First-principles data

Compound  Symmetry  Theory  ΔE_f [eV/atom]  lab value
potassium uranium fluoride KUF6  R-3  SevenNet-l3i5 (machine-learned potential)  -3.48  KUF6 (C2/m): formation enthalpy = -2715 kJ/mol (298.15 K, solution calorimetry)
AlIn5P5Sb  P3m1  PET-OMat-S (machine-learned potential)  -0.22  -